A tantalum dopant on a rhenium site (Ta_Re) in cubic O3Re (Pm-3m, No. 221) (1 of 8 replaced) was studied in PBE (remark: doubtful: the k-mesh, or the interpolation on it, may be too coarse), where its DOS within ~0.4 eV of EF equals 0.237 states/eV per atom.
Sc5In2N7 (Immm) was studied in PBEsol, where its a-axis lattice constant equals 3.211 angstrom, its b-axis lattice constant equals 4.532 angstrom and its c-axis lattice parameter equals 22.32 angstrom.
Within LDA, the (100) surface of AlPS4 (I-4) (8.3 Å film) is found to have a theoretical band gap of 1.89 eV.
A neutral oxygen vacancy defect (Vac_O) (next to 1 Mg and 3 Zn) in MgO2Zn (Cm, No. 8) ((10-10)-oriented, in-plane biaxial strain of -2%, supercell size 32 atoms) was studied in HSE06@PBE, where its theoretical largest energy gap near the Fermi level equals 3.147 eV and its theoretical E_gap (HOMO-LUMO) equals 3.147 eV. In experiments on MgO2Zn (alloy, P63mc), the band gap is 4.5 eV (film).
Within PBE, a neutral oxygen vacancy defect (Vac_O) (4-fold site) in KLiO8Ti4 (F-43m, No. 216) (28 atoms per supercell) is found to have an average outward movement of the atoms coordinating the defect site of 0.180 angstrom and a maximum host-atom displacement of 0.271 angstrom.
Within LDA, a neutral S vacancy in HgZnSSe (R3m) (28-atom cell, from the pure elements) (remark: doubtful: it includes the strain energy of another functional's geometry) is found to have a formation enthalpy of 2.39 eV.
Within r2SCAN, the (100) facet of LaO4Ta (I-4m2, No. 119) (10.0 Å slab) is found to have a theoretical min. direct gap of 3.379 eV.
Neutral interstitial hydrogen (H_i) in Mo3Se2Te6W (Pmm2, No. 25) (24 atoms per supercell, pure elements as reference) was studied in r²SCAN+rVV10 (remark: doubtful: it includes the strain energy of another functional's geometry), where its formation enthalpy equals 0.65 eV.
CsI6Li4Rb (C2/m, No. 12) was studied in PBE (remark: doubtful: the cell and its end members may not have kept one structure), where its mixing energy relative to CsLi2I3 and RbLi2I3 in the Immm structure equals 1.169 meV/atom.
The (001) surface of Fe2Co2Ni (C2/m) (5.5 Å film) was studied in vdW-DF-C09, where its DOS within ~0.2 eV of EF equals 1.432 states/eV per atom, its degree of spin polarisation around EF equals -76.00 % and its max. atomic spin moment ms equals 2.990 Bohr magnetons.
C4Mo3Ti (P-6m2, No. 187) was studied in MACE-MPA-0 (machine-learned potential), where its formation energy equals -0.11 eV per atom.
zincblende CdTe was studied in LDA, where its GH equals 15.85 GPa, its E_VRH equals 42.76 GPa, its elastic stiffness constant C11 equals 59.93 GPa, its elastic stiffness constant C12 equals 40.85 GPa, its elastic stiffness constant C44 equals 22.26 GPa and its polycrystalline Poisson's ratio ν (Hill average) equals 0.349. Experimentally, it has a shear modulus of 13.9 GPa (polycrystal), a Young's modulus of 37 GPa (zincblende), a C11 of 53.51 GPa (zincblende, 298 K), a C12 of 38.4 GPa (zincblende), a C44 of 19.94 GPa (zincblende, 298 K) and a Poisson's ratio of 0.41 (zincblende).
HfN2OZr (Cm, No. 8) was studied in r2SCAN, where its a-axis lattice constant equals 13.69 angstrom, its b-axis lattice constant equals 3.265 angstrom and its c-axis lattice parameter equals 8.175 angstrom.
Neutral interstitial oxygen (O_i) in B4 OZn (36-site supercell, μ_O at the O-rich limit) was studied in LDA (remark: doubtful: it includes the strain energy of another functional's geometry), where its formation enthalpy equals 0.84 eV.
The (010) surface of IrPtGeSi (Pmc21) (12.2 Å film) was studied in PBE, where its DOS within ~0.2 eV of EF equals 0.210 states/eV per atom.
The (101) facet of Al4CuPt (P4/mmm, No. 123) (13.4 Å slab) was studied in PBEsol, where its DOS within ~0.2 eV of EF equals 0.398 states/eV per atom.
The (100) facet of GeLi2PbS4 (I-42m, No. 121) (9.7 Å slab) was studied in PBEsol, where its electron affinity χ equals 4.25 eV.
Al3InSb4 (P-43m, No. 215) was studied in PBEsol (remark: doubtful), where its low-frequency dielectric constant equals 14.9.
A sheet of BN (P-6m2) (1 layer) was studied in r²SCAN+rVV10, where its electron affinity χ equals 0.86 eV. Experimentally, BN (cubic, F-43m) has an electron affinity of -0.3 eV.
Within PET-OMat-S (machine-learned potential), a neutral lattice vacancy (Vac_Li) in body-centered cubic Li (54 atoms per supercell, pure elements as reference) is found to have a formation enthalpy of 0.48 eV. Experiment gives Li (bcc, Im-3m) a vacancy formation energy of 0.48 eV.
Within PBEsol, the (11-20) surface of CsCrS2 (R-3m) (7.3 Å film) is found to have a net magnetic moment μ of 0.75 μ_B/atom.
Within PBE, the (110) facet of FeNi2 (I4/mmm, No. 139) (8.9 Å slab) is found to have a ⟨dNN⟩ of 2.471 angstrom, a geometric slab thickness excluding atomic radii of 7.128 angstrom and a minimum interatomic distance of 2.457 angstrom.
Within SCAN, neutral interstitial carbon (C_i) in Be (P63/mmc, No. 194) (36 atoms per supercell) is found to have a DOS within ~0.4 eV of EF of 0.128 states/eV per atom.
The (11-20) surface of LiVO2 (R-3m) (8.3 Å film) was studied in r2SCAN, where its electron affinity χ equals 3.02 eV.